DFT results

formula & symmetry & case & experimental value & functional & remark & result \\
\hline
As$_{12}$Fe$_3$Sr$_{14}$ & R3 & - & - & PBE & - & E$_{form}$ -0.9 eV/atom \\
GaO$_3$Sc & R32 & R32 order with 75% unlike pairs & - & PBEsol & - & crystallographic density D$_x$ 5.059 g/cc; ⟨d$_{NN}$⟩ 1.994 Å \\
In2GaSb3 & I-4m2 & - & - & PBE & - & volume 34 Å3/atom \\
FePb2TaO6 & Fm-3m & +1% biaxial strain in the (111) plane & unstrained FePb2TaO6 (alloy, R3m): ordered moment 3.08 μB (for Fe, 10 K, neutron powder diffraction) & PBEsol & doubtful & maximum atom-resolved spin moment 4.005 Bohr magnetons; E$_{strained}$ − E$_{unstrained}$ -50.53 meV/atom \\
ZnGeSn2N4 & I-4 & - & - & PBEsol+D3 & - & calculated band gap E$_g$ 0.0 eV \\
ordered GaP$_{0.2}$As$_{0.8}$ & R3m & +1% biaxial strain in the (0001) plane & GaP0.2As0.8 (alloy, F-43m): band gap 1.67 eV (polycrystal, 1e+17 carriers per cm³, 300 K, direct, electroreflectance) & HSE03 & - & calculated minimum vertical band gap 1.236 eV \\
Sn2STe & P4/mmm & at 2 GPa & - & PBE & - & unit-cell edge length a 4.288 Å; lattice constant c 6.100 Å; crystallographic density D$_x$ 5.879 g/cc; ⟨d$_{NN}$⟩ 3.032 Å; shortest bond length from S to its first coordination sphere 3.032 Å; first-shell S bond distance (max.) 3.050 Å \\
ordered CdS$_{0.125}$Te$_{0.875}$ & Pmmm & - & - & PBEsol & - & crystallographic density D$_x$ 7.214 g/cc; ⟨d$_{NN}$⟩ 2.900 Å; unit-cell edge length a 4.155 Å; unit cell dimension b 8.501 Å; lattice constant c 11.89 Å; average Cd-site bond length (6 nearest neighbors) 2.974 Å \\
AuCu$_2$Ni$_6$Sn$_3$ & P$\bar{3}$m1 & +2% biaxial strain in the (0001) plane & - & PBEsol & - & out-of-plane strain normal to (0001) -1.310 % \\
PbSe$_5$Sn$_4$ & I4/mmm & - & - & PET-OMAD-S (machine-learned potential) & - & E$_{form}$ -0.5 eV/atom \\
Nb$_2$W$_3$ & Fmmm & -1.5% biaxial strain in the (001) plane & - & PBEsol & - & volume 16 Å3/atom \\
As$_2$BIn$_2$Sb & Imm2 & -2.25% biaxial strain in the (001) plane & - & HSE06@PBE & - & calculated band gap E$_g$ 0.7 eV \\
CsCl-type AuMg & - & - & - & PBE & - & DOS within ~0.4 eV of E$_F$ 0.276 states/eV per atom; maximum zone-centre phonon frequency ω$_{max}$ of the modelled cell 276.6 1/cm \\
C$_5$Ge$_3$ & P$\bar{4}$3m & - & - & PBE & - & E$_{form}$ 0.7 eV/atom \\
BiO$_6$Sr$_2$Ta & P4/mmm & - & - & LDA & - & volume 15 Å3/atom \\
CuNbO$_3$ & R$\bar{3}$c & - & - & PBE & - & crystallographic density D$_x$ 6.019 g/cc; ⟨d$_{NN}$⟩ 1.999 Å; unit-cell edge length a 5.211 Å; lattice constant c 14.39 Å; average Cu-site bond length (3 nearest neighbors) 1.994 Å \\
ordered Al$_{0.75}$Ga$_{1.25}$O$_3$ & P1 & - & - & PBE0@PBE & - & calculated minimum vertical band gap 5.416 eV \\
BiNbO$_4$ & I$\bar{4}$m2 & at 20 GPa & - & PBE & - & relative volume variation -10.59 % \\
HfO$_8$Ti$_2$V & Cmmm & - & - & LDA+U & - & net magnetization 0.1 μB/atom \\
FeMn & Pm$\bar{3}$m & - & - & SevenNet-l3i5 (machine-learned potential) & - & volume 11 Å3/atom \\
ordered W$_{0.5}$Mo$_{0.5}$O$_3$ & - & atomically thin sheet, +2% uniaxial strain in its plane, at right angles to a shortest lattice vector, other dimensions held & - & PBEsol & - & CBM effective mass 0.68 m₀ \\
γ-Ge$_3$N$_4$ & - & - & density 6.57 g/cm³ (γ, spinel), a = 8.213 Å (γ, spinel) & PBEsol & - & crystallographic density D$_x$ 6.524 g/cc; ⟨d$_{NN}$⟩ 1.925 Å; unit-cell edge length a 8.232 Å; shortest interatomic distance involving Ge 1.898 Å \\
Se$_3$W & P6/mmm & - & - & PET-OMAD-S (machine-learned potential) & - & volume 31 Å3/atom \\
rhombohedral GeBiSbTe4 & R3m & -1.5% biaxial strain in the (0001) plane, other dimensions held & - & LDA & - & E$_{strained}$ − E$_{unstrained}$ 4.850 meV/atom; mean biaxial stress (tension positive) -1.770 GPa \\